DFT results

We ran DFT-r2SCAN on Co4Mo5TiSi6 (space group Amm2) and found that its V/N is 13 Å³ per atom. When B3C6P2N (space group P1) is calculated with PET-OMAD-S (machine-learned potential), the V/N is 7 Å³ per atom. We ran rev-vdW-DF2 on W2SeTe3 (space group Pmm2) and found that its V/N is 24 Å³ per atom. We ran SevenNet-l3i5 (machine-learned potential) on monoclinic NaOH (space group P21/m) (remark: doubtful) and found that its V/N is 11 Å³ per atom. Experimentally, NaOH (P21/m) has a volume of 10.98 Å³/atom (diffraction). When Al2Si2O7 (space group C2/c) is calculated with DFT-PBEsol, the V/N is 11 Å³ per atom. We ran WC on In4SbAs3 (space group P-43m) and found that its V/N is 30 Å³ per atom. We ran PET-OMat-S+D3(BJ) (machine-learned potential) on SiGe5N8 (space group Pm) and found that its V/N is 12 Å³ per atom. We ran PET-OMAD-S+D3(BJ) (machine-learned potential) on Sn3GeS8 (space group P2/m) and found that its V/N is 20 Å³ per atom. We ran GFN1-xTB (tight binding) on SiGe3 (space group P-4m2) and found that its V/N is 24 Å³ per atom. We ran DFT-PBE on zinc-blende GaAs (space group F-43m) and found that its V/N is 24 Å³ per atom. Experimentally, it has a volume of 22.59 Å³/atom (diffraction). When GaAl3Cd2Se8 (space group C2) is calculated with PET-OMat-S+D3(BJ) (machine-learned potential), the V/N is 25 Å³ per atom. When In6SbAs4P (space group Cm) is calculated with GFN1-xTB (tight binding), the V/N is 29 Å³ per atom. We ran DFT-PBEsol on L12 Pt3Ag and found that its V/N is 15 Å³ per atom. In experiments on it, the volume is 14.83 Å³/atom (diffraction). When PdLi3Pt6 (space group Pm) is calculated with DFT-PBEsol, the V/N is 14 Å³ per atom. When rock-salt ZnO (space group Fm-3m) is calculated with PET-MAD-S 1.6 (machine-learned potential), the V/N is 10 Å³ per atom. When ZnO (P63mc) is measured, the volume is 11.90 Å³/atom (298 K, diffraction). We ran PET-OMat-S (machine-learned potential) on Hf2TiN3 (space group I4/mmm) and found that its V/N is 11 Å³ per atom. We ran DFT (LDA) on KO3Br (space group R3m) and found that its V/N is 15 Å³ per atom. When it is measured, the volume is 16.95 Å³/atom (diffraction). When GaInBP3 (space group P3m1) is calculated with PET-OMat-S (machine-learned potential), the V/N is 19 Å³ per atom. We ran MACE-MPA-0 (machine-learned potential) on SnLiNO (space group Pca21) and found that its V/N is 13 Å³ per atom. We ran DFT-PBE on HZO (space group Pban) and found that its V/N is 11 Å³ per atom. When AlGaBi2Sb4 (space group I-42m) is calculated with DFT (LDA), the V/N is 34 Å³ per atom. When MgNa4Te2Br2 (space group I4/mmm) is calculated with DFT-PBE, the V/N is 28 Å³ per atom. When Al6SbAs4P (space group Cm) is calculated with SevenNet-0 (machine-learned potential), the V/N is 24 Å³ per atom. We ran r2SCAN+D3(BJ) on InSbSe3 (space group R3m) and found that its V/N is 26 Å³ per atom.